Computed values

compound  space group  system  measured  theory  remark  result
Ir5La2B4  Fmmm  -  -  DFT-r2SCAN  -  mean atomic volume 14.5 Å3/atom
Er2Cl3  C2/m  -  -  vdW-DF3-opt2  4f moments left out  net magnetic moment μ 0.00 μB per atom
In2PtMg3Ho3  P-62m  -  -  DFT-r2SCAN  -  mean atomic volume 23.6 Å3/atom
Al2Fe2Ba2H13  P-6  -  -  DFT-r2SCAN  -  maximum magnetic moment on an individual atom 0.21 Bohr magnetons; magnetization 0.00 T; magnitude of the spin polarization at the Fermi level 0.0 %; energetic preference for ferromagnetism over the lowest-lying alternative ordering -4.4 meV per magnetic atom
IrCoMnSb  F-43m  -  -  DFT-r2SCAN  -  maximum magnetic moment on an individual atom 3.86 Bohr magnetons; magnetization 1.17 T; magnitude of the spin polarization at the Fermi level 100 %; energetic preference for ferromagnetism over the lowest-lying alternative ordering 181 meV per magnetic atom
Pd2RbCsF6  Fm-3m  transition: Néel  -  r²SCAN linear response, Monte Carlo  -  AFM transition temperature T_N from linear-response Jij 784 K
TlI  Cmcm  -  band gap = 2.8 eV  DFT-HSE06  -  theoretical E_gap 2.62 eV
PtS  P42/mmc  -  -  DFT-r2SCAN  -  modulus of rigidity 36 GPa; Young modulus 99 GPa
SnEuS2  Pmc21  -  -  r²SCAN+rVV10  -  formation energy from the elements -1.47 eV atom⁻¹
CuRbCl3  Pnma  -  -  DFT-r2SCAN  -  calculated density 3.33 g/cm^3; energy relative to competing phases 36 meV per atom; energy of cohesion 3.06 eV atom⁻¹
CoMnO4H  P21  -  -  DFT-r2SCAN  -  maximum magnetic moment on an individual atom 2.39 Bohr magnetons; magnetization 0.00 T; energetic preference for ferromagnetism over the lowest-lying alternative ordering -26 meV per magnetic atom
Hf8Lu3La5O28  R32  -  -  r²SCANh  -  net magnetic moment μ 0.00 μB per atom
TaSrSbO6  P-6c2  -  -  DFT-r2SCAN  -  mean atomic volume 14.6 Å3/atom
V2KCsF6  P63/mmc  -  -  r²SCAN+U  -  calculated density 4.05 g/cm^3; energy relative to competing phases 40 meV per atom
RhNi4SrSb3  Amm2  -  -  DFT-r2SCAN  -  mean atomic volume 18.3 Å3/atom
HfCdCu2Te4  P-42m  -  -  r²SCAN+rVV10  -  formation energy from the elements -0.49 eV atom⁻¹
double perovskite NbScBa2O6  Fm-3m  compare: mixture  -  RPBE against the same mixture  -  ΔE_RPBE vs. competing-phase mixture -66 meV per atom
CaAl2P2  P63/mmc  -  -  DFT-r2SCAN  -  mean atomic volume 21.3 Å3/atom
ZnBaF4  I41/a  -  -  DFT-HSE06  -  formation energy from the elements -3.27 eV atom⁻¹
PdTa2H2  I4/mmm  -  -  DFT-PBE  -  net magnetic moment μ 0.00 μB per atom
MnCaGe  P-62m  -  MnCaGe (P4/nmm): volume = 21.53 Å³/atom (diffraction)  DFT-r2SCAN  -  mean atomic volume 21.0 Å3/atom
GaPt2Sc2  Immm  -  -  DFT-r2SCAN  -  mean atomic volume 18.1 Å3/atom
CaPt(BO3)2  R-3  -  -  DFT-HSE06  -  theoretical E_gap 4.10 eV
MnCoSi2N4  P21  transition: Néel  -  PBE force theorem  -  Weiss constant θ from force-theorem Jij -1096 K; spin-wave bandwidth (magnetic force theorem) 153 meV; spin-wave velocity (magnetic force theorem) 51.1 km s⁻¹
Cs2NaGaF6  Fm-3m  -  -  DFT-PBE  -  theoretical Eg (direct) 5.85 eV
FeRuO4  Cmmm  -  -  r²SCAN+U  -  modulus of rigidity 92 GPa; Young modulus 240 GPa
Ni9O8Cl2  R-3m  -  -  DFT-r2SCAN  -  calculated density 6.05 g/cm^3; energy relative to competing phases 68 meV per atom; energy of cohesion 4.62 eV atom⁻¹
FeNiRbF6  P-6m2  -  -  DFT-r2SCAN  -  net magnetic moment μ 0.00 μB per atom
PtMg2  P-62m  -  -  DFT-r2SCAN  -  calculated density 7.47 g/cm^3; energy of cohesion 3.74 eV atom⁻¹; electronic DOS g(EF) 0.266 per eV per atom
CoMnN2  R3m  -  -  DFT-r2SCAN  -  maximum magnetic moment on an individual atom 2.06 Bohr magnetons; magnetization 0.00 T; magnitude of the spin polarization at the Fermi level 65 %
Ca3V2O8  C2/m  -  -  DFT-r2SCAN  -  mean atomic volume 12.9 Å3/atom
Cd2AuRh  Fm-3m  -  -  DFT-r2SCAN  -  mean atomic volume 17.3 Å3/atom